Simulation summary

With DFT-PBE, we obtain for substitutional arsenic on the phosphorus site (AsP) (next to 3 Zn and 6 Zr) in trigonal ZrZnP [#157] (1 out of 9) a unit cell dimension a of 6.751 Å, a cell parameter along the c axis of 3.728 Å, a ⟨dNN⟩ (dopant site, 9-fold coordination) of 2.760 Å and a per-atom volume change ΔV/V0 of 1.130 %.
Calculations on substitutional phosphorus on the selenium site (PSe) (6-fold site) in a sheet of Bi2Sb2As2Se2Te7 (1 out of 4) with DFT-PBE yield a unit cell dimension a of 4.212 Å, a lattice parameter b of 11.11 Å, a z_max − z_min of the atomic positions of 7.492 Å, a ⟨dNN⟩ (dopant site, 6-fold coordination) of 2.960 Å and a change in the in-plane area per atom of -0.657 %.
Calculations on substitutional zinc on the gallium site (ZnGa) (next to 2 Bi and 2 Sb) in tetragonal Ga4Sb3Bi [#115] (1 out of 16) with DFT-PBE yield a unit cell dimension a of 4.457 Å, a cell parameter along the c axis of 12.40 Å, a ⟨dNN⟩ (dopant site, 4-fold coordination) of 2.701 Å and a per-atom volume change ΔV/V0 of -0.388 %.
Calculations on substitutional phosphorus on the selenium site (PSe) in tetragonal ordered ZnSe0.5S0.5 [#115] (1-in-8 doping, with +2% equibiaxial strain parallel to (001)) with DFT-PBEsol yield a unit cell dimension a of 3.966 Å, a cell parameter along the c axis of 5.330 Å, a ⟨dNN⟩ (dopant site, 4-fold coordination) of 2.298 Å and a per-atom volume change ΔV/V0 of -0.722 %.
Calculations on substitutional lead (PbCd) in hcp elemental cadmium (1-in-36 doping, with +2% equibiaxial strain parallel to (0001)) with DFT-PBE yield a unit cell dimension a of 3.096 Å, a cell parameter along the c axis of 5.540 Å, a ⟨dNN⟩ (dopant site, 12-fold coordination) of 3.262 Å and a per-atom volume change ΔV/V0 of 6.058 %.
With PBE+D3(BJ), we obtain for substitutional tellurium on the selenium site (TeSe) (next to 2 Mo and 1 W) in orthorhombic NbW2MoSe8 [#25] (1 out of 16) a unit cell dimension a of 3.330 Å, a lattice parameter b of 12.72 Å, a cell parameter along the c axis of 5.772 Å, a ⟨dNN⟩ (dopant site, 3-fold coordination) of 2.706 Å and a per-atom volume change ΔV/V0 of 1.447 %.
With PBE+D3(BJ), we obtain for substitutional tin on the bismuth site (SnBi) (next to 1 Se and 5 Te) in triclinic Bi3SbSeTe5 [#1] (1 out of 9) a unit cell dimension a of 4.311 Å, a lattice parameter b of 7.437 Å, a cell parameter along the c axis of 10.32 Å, a ⟨dNN⟩ (dopant site, 6-fold coordination) of 3.062 Å and a per-atom volume change ΔV/V0 of -1.188 %.
With DFT-PBEsol, we obtain for substitutional sulfur on the nitrogen site (SN) (next to 1 Ge and 2 Si) in monoclinic GeSiN2O [#8] (25% S doping) a unit cell dimension a of 6.304 Å, a lattice parameter b of 9.326 Å, a cell parameter along the c axis of 5.131 Å, a ⟨dNN⟩ (dopant site, 3-fold coordination) of 2.294 Å and a per-atom volume change ΔV/V0 of 16.16 %.
Calculations on substitutional phosphorus on the nitrogen site (PN) in rhombohedral Ti2CN [#166] (25% P doping) with DFT-PBEsol yield a unit cell dimension a of 3.076 Å, a cell parameter along the c axis of 15.09 Å, a ⟨dNN⟩ (dopant site, 6-fold coordination) of 2.285 Å and a per-atom volume change ΔV/V0 of 7.294 %.
Calculations on substitutional tantalum on the hafnium site (TaHf) in m-hafnium(IV) oxide (12.5% Ta doping) with DFT-PBE yield a unit cell dimension a of 5.156 Å, a lattice parameter b of 5.193 Å, a cell parameter along the c axis of 5.350 Å, a ⟨dNN⟩ (dopant site, 7-fold coordination) of 2.128 Å and a per-atom volume change ΔV/V0 of -0.695 %.
Calculations on orthorhombic nickel monogermanide [#62] with DFT-PBEsol yield a unit cell dimension a of 5.326 Å, a lattice parameter b of 3.429 Å, a cell parameter along the c axis of 5.746 Å, a density ρ of 8.312 g/cc, an average nearest-neighbor distance of 2.324 Å and a shortest interatomic contact of 2.324 Å. In the lab, NiGe (Pnma) shows a = 5.4, b = 3.45, c = 5.85 Å (powder, X-ray diffraction, on the paper's own axes).
With DFT (LDA), we obtain for Ge substituting for As in Ga4N3As [P3m1] (1 in 4) a unit cell dimension a of 3.296 Å, a cell parameter along the c axis of 11.31 Å, a ⟨dNN⟩ (dopant site, 4-fold coordination) of 2.329 Å and a per-atom volume change ΔV/V0 of -0.628 %.
With DFT-PBE, we obtain for Ag substituting for Cd in CdMgSSe [P3m1] (1 in 9) a unit cell dimension a of 4.220 Å, a cell parameter along the c axis of 6.829 Å, a ⟨dNN⟩ (dopant site, 4-fold coordination) of 2.578 Å and a per-atom volume change ΔV/V0 of -0.399 %.
With DFT-r2SCAN, we obtain for substitutional nickel on the copper site (NiCu) in delafossite copper indium oxide (1 out of 7) a unit cell dimension a of 3.314 Å, a cell parameter along the c axis of 17.38 Å, a ⟨dNN⟩ (dopant site, 2-fold coordination) of 1.816 Å and a per-atom volume change ΔV/V0 of 0.113 %.
With DFT-r2SCAN, we obtain for substitutional gallium on the aluminum site (GaAl) (site 2 of 2) in D022 niobium trialuminide (1 out of 27) a unit cell dimension a of 3.828 Å, a cell parameter along the c axis of 8.570 Å, a ⟨dNN⟩ (dopant site, 12-fold coordination) of 2.820 Å and a per-atom volume change ΔV/V0 of -0.098 %.
With PBE+D3(BJ), we obtain for orthorhombic SrZrTe6 [#38] a unit cell dimension a of 4.288 Å, a lattice parameter b of 4.288 Å, a cell parameter along the c axis of 25.26 Å, a density ρ of 6.753 g/cc, an average nearest-neighbor distance of 3.063 Å and an average interlayer spacing of 12.63 Å.
Calculations on tetragonal CdP2 (cadmium diphosphide) [#98] with DFT-PBEsol yield a unit cell dimension a of 7.666 Å, a cell parameter along the c axis of 4.433 Å, a density ρ of 4.446 g/cc, an average nearest-neighbor distance of 2.337 Å and a mean nearest-neighbour (NN) distance of cadmium for a coordination number of 4 of 2.600 Å. When it is measured, a = 7.683, c = 4.46 Å (X-ray diffraction). When CdP2 (tetragonal) is measured, the density is 4.19 g/cm³.
Calculations on Bi substituting for Sn in α-SnO [P4/nmm] (1 in 16) with r2SCAN+D3(BJ) yield a unit cell dimension a of 3.798 Å, a cell parameter along the c axis of 4.690 Å, a ⟨dNN⟩ (dopant site, 4-fold coordination) of 2.253 Å and a per-atom volume change ΔV/V0 of -1.663 %.
Calculations on Cu substituting for Ni in half-Heusler LuNiSb [F-43m] (1 in 8) with DFT-PBEsol yield a unit cell dimension a of 6.195 Å, a ⟨dNN⟩ (dopant site, 8-fold coordination) of 2.719 Å and a per-atom volume change ΔV/V0 of 0.578 %.
Calculations on L10 NiZn with DFT-PBEsol yield a unit cell dimension a of 2.669 Å, a cell parameter along the c axis of 3.233 Å, a density ρ of 8.946 g/cc, an average nearest-neighbor distance of 2.485 Å and a mean nearest-neighbour (NN) distance of nickel for a coordination number of 12 of 2.546 Å. As measured, NiZn (P4/mmm) has a = 3.87 Å (L1_0, face-centred tetragonal cell).
With DFT-PBEsol, we obtain for substitutional boron on the carbon site (BC) in zinc blende titanium(IV) carbide (1 out of 16) a unit cell dimension a of 4.703 Å, a ⟨dNN⟩ (dopant site, 4-fold coordination) of 2.136 Å and a per-atom volume change ΔV/V0 of 0.811 %.
With DFT-PBE, we obtain for zinc blende boron monophosphide [#216] a unit cell dimension a of 4.547 Å, a density ρ of 2.953 g/cc, an average nearest-neighbor distance of 1.969 Å and a mean nearest-neighbour (NN) distance of boron for a coordination number of 4 of 1.969 Å. In experiments on it, a = 4.537 Å (zinc blende) and the density is 2.97 g/cm³ (sphalerite, theoretical (X-ray) density).
With DFT-PBEsol, we obtain for substitutional chlorine on the carbon site (ClC) in hexagonal Nb5C2N3 [#187] (1 out of 8) a unit cell dimension a of 2.980 Å, a cell parameter along the c axis of 14.41 Å, a ⟨dNN⟩ (dopant site, 6-fold coordination) of 2.366 Å and a per-atom volume change ΔV/V0 of 1.689 %.
Calculations on Ga substituting for Zn (site 6 of 6) in Zn6STe5 [Cm] (1 in 18) with DFT-PBE yield a unit cell dimension a of 15.92 Å, a lattice parameter b of 4.295 Å, a cell parameter along the c axis of 10.26 Å, a ⟨dNN⟩ (dopant site, 4-fold coordination) of 2.779 Å and a per-atom volume change ΔV/V0 of 1.129 %.